{"compound": "distrontium divanadate (Sr2V2O7)", "space_group": "C2/m", "method": "HSE", "calculated smallest direct gap [eV]": 5.083, "measured": "Sr2V2O7 (P-1): band gap = 2.97 eV (powder, UV-visible absorption edge)"}
{"compound": "In2SbAs", "space_group": "I-42d", "method": "HSE", "calculated smallest direct gap [eV]": 0.245, "measured": "InAs0.50Sb0.50 (alloy, zinc blende, F-43m): band gap = 0.11 eV (film, 5 K, magneto-infrared transmission)"}
{"compound": "Al2Te5", "space_group": "Cc", "system": "on the lattice of In2Te5", "method": "DD-RSH-CAM", "calculated smallest direct gap [eV]": 1.486}
{"compound": "Be4SO7", "space_group": "F-43m", "method": "QSGW", "calculated smallest direct gap [eV]": 4.540}
{"compound": "BeOsGe", "space_group": "I4mm", "system": "on the lattice of BeOsSi", "method": "MN12-SX", "calculated smallest direct gap [eV]": 2.259}
{"compound": "MgWS4", "space_group": "P2/c", "system": "-3% biaxial strain in the (100) plane", "method": "TASK", "calculated smallest direct gap [eV]": 0.480}
{"compound": "Ge7S2Se2Te3", "space_group": "C2/m", "method": "optB88-vdW", "calculated smallest direct gap [eV]": 0.171}
{"compound": "Na2YBiSe4", "space_group": "P2/m", "system": "on the lattice of Na2AcBiSe4", "method": "r2SCAN+SOC", "calculated smallest direct gap [eV]": 1.464}
{"compound": "GeSi5C6", "space_group": "P-4m2", "method": "M11", "calculated smallest direct gap [eV]": 7.048}
{"compound": "Ca2SnSe2S", "space_group": "Imm2", "method": "TPSSh", "calculated smallest direct gap [eV]": 1.852}
{"compound": "ZrGe5N8", "space_group": "R-3m", "method": "DD-RSH-CAM", "calculated smallest direct gap [eV]": 2.364}
{"compound": "scandium sesquiselenide (Sc2Se3)", "space_group": "C2/c", "method": "GW (G0W0 from r2SCAN)", "calculated smallest direct gap [eV]": 1.976, "measured": "Sc2Se3 (Fddd): band gap = 2.13 eV"}
{"compound": "NaSr2CsCl6", "space_group": "R3", "method": "BLYP", "calculated smallest direct gap [eV]": 5.076}
{"compound": "NaAuS", "space_group": "Cmcm", "method": "HSE", "calculated smallest direct gap [eV]": 3.168}
{"compound": "InAlB2N4", "space_group": "I-42m", "method": "HSE", "calculated smallest direct gap [eV]": 4.138}
{"compound": "CuAlCOCl4", "space_group": "P-1", "system": "+1% uniaxial strain along [100]", "method": "HSE06+D3(BJ)", "remark": "doubtful: the cell may not be fully relaxed", "calculated smallest direct gap [eV]": 5.535}
{"compound": "Mg2ZnO3", "space_group": "Immm", "method": "HSE", "calculated smallest direct gap [eV]": 5.355}
{"compound": "Zn3WN4", "space_group": "I-42m", "system": "-3% biaxial strain in the (100) plane, other dimensions held", "method": "DFT-LDA", "calculated smallest direct gap [eV]": 2.370}
{"compound": "GaBiCl6", "space_group": "P312", "method": "MN12-SX", "calculated smallest direct gap [eV]": 4.713}
{"compound": "Cs2Sb2STe2Se", "space_group": "P1", "system": "on the lattice of Rb2Sb2STe2Se", "method": "HSE", "calculated smallest direct gap [eV]": 1.947}
{"compound": "AgInRuH6", "space_group": "P312", "system": "on the lattice of KInRuH6", "method": "HSE", "remark": "doubtful: this method may have relaxed the cell to another structure than the given one", "calculated smallest direct gap [eV]": 1.942}
{"compound": "kesterite copper zinc tin selenide", "space_group": "I-4", "system": "at 3 GPa", "method": "HSE", "calculated smallest direct gap [eV]": 0.896, "measured": "Cu2ZnSnSe4 (tetragonal, I-4) at ambient pressure: band gap = 1.0 eV"}
{"compound": "Rb2MgCdAs2", "space_group": "P-4m2", "method": "LDA (VWN)", "calculated smallest direct gap [eV]": 0.302}
{"compound": "YPSe4", "space_group": "P-1", "system": "at 0.5 GPa", "method": "HSE06+D3", "calculated smallest direct gap [eV]": 2.200}